Formula; Symmetry; experiment; Theory; Remark; Result
NaBiTi2O6; P1; -; DFT (r2SCAN); without LO-TO splitting; highest zone-center phonon 888 cm⁻¹
fergusonite YNbO4; C2/c; -; DFT (r2SCAN); -; magnetic moment 0.00 μB per atom
Dy3CuGeSe7; P63; density = 7.118 g/cm³ (hexagonal, single crystal, calculated from X-ray cell); DFT (r2SCAN); -; "density 6.99 g/cm³; energy above competing phases 7 meV/atom"
As₄Ga₅Si₁₁; P4̄m2; -; DFT (r2SCAN); -; magnetic moment 0.00 μB per atom
In₆LuP₇S₂₈; I4̄; -; r²SCAN+rVV10; -; magnetic moment 0.00 μB per atom
calcium tungstate; P2/c; CaWO4 (I41/a): volume = 13.03 Å³/atom (diffraction); a learned potential, at 300 K with vibrations, on a structure that the potential relaxed and DFT didn't; -; volume at 300 K with vibrations by a learned potential 12.76 Å³ per atom
calcium beryllium silicide CaBeSi; P6₃/mmc; -; DFT (r2SCAN); -; "density 2.25 g/cm³; states at Fermi level 0.209 per eV per atom"
TiRuRhIn intermetallic; P4/nmm; -; DFT (r2SCAN); -; volume 15.4 Å³ per atom
CaGeSe₂; R3̄m; -; DFT (r2SCAN); -; magnetic moment 0.00 μB per atom
potassium barium copper antimonide KBaCu₂Sb₂; P3̄m1; -; DFT (r2SCAN); -; phonon-limited resistivity at 300 K 20.6 μΩ cm
AlLiS₄Si; I4̄; -; r²SCANh; -; formation energy -1.19 eV per atom
Si₂CN₂H₂; Aea2; -; r²SCAN+D4; -; volume 9.0 Å³ per atom
potassium tantalum tungsten oxide KTaWO₆; Cm; -; DFT (r2SCAN); -; magnetic moment 0.00 μB per atom
HK₂O₄Ta; Cm; -; a learned potential, harmonic, on a structure that the potential relaxed and DFT didn't; -; "lowest optical phonon at Γ (negative if imaginary) by a learned potential 67 cm⁻¹; highest phonon at Γ without the LO shift by a learned potential 3885 cm⁻¹; lowest phonon among the waves that double the cell (negative if imaginary) by a learned potential -15 cm⁻¹; top of the phonon spectrum by a learned potential 3886 cm⁻¹"
samarium cobalt germanide SmCo₂Ge₂; I4/mmm; -; DFT (r2SCAN); -; "density 8.44 g/cm³; energy above competing phases -47 meV/atom; states at Fermi level 0.53 per eV per atom"
rubidium copper rhodium fluoride Rb₂CuRhF₆; Fm3̄m; -; r²SCAN+rVV10; -; magnetic moment 0.00 μB per atom
MgAl intermetallic; P4/nmm; -; phonons alone in PBEsol, at 300 K; -; mean free path of electrons at 300 K 16.8 nm
ErMgGa₃ intermetallic; I4̄m2; -; DFT (r2SCAN); -; volume 19.3 Å³ per atom
Rh6BiSbAs3; P-6m2; -; DFT (r2SCAN); -; magnetic moment 0.00 μB per atom
O₅TeW; P4; -; DFT (r2SCAN); -; magnetic moment 0.00 μB per atom
SrTi3Sn5; P6/mmm; -; DFT (r2SCAN); -; formation energy -0.38 eV per atom
rubidium aluminum molybdate; P3̄m1; -; the Bethe-Salpeter equation (on r²SCAN's bands); -; "total oscillator strength of the first bright exciton 0.32 per nm³; height of the lowest singlet exciton above the lowest triplet 457.3 meV; best-polarised oscillator strength of the first bright exciton 0.5 per nm³; binding energy of the lowest singlet exciton by the Bethe-Salpeter equation 2.422 eV; height of the first bright exciton above the lowest singlet 452 meV; separation of the lowest singlet from the first that isn't dark 155 meV"
ZnAl2Se4; Pmm2; -; DFT (r2SCAN); -; magnetic moment 0.00 μB per atom
calcium chlorite; C2/m; -; r²SCAN+rVV10; -; "lowest optical vibration -98 cm⁻¹; highest vibration at Γ, with the longitudinal shift 922 cm⁻¹"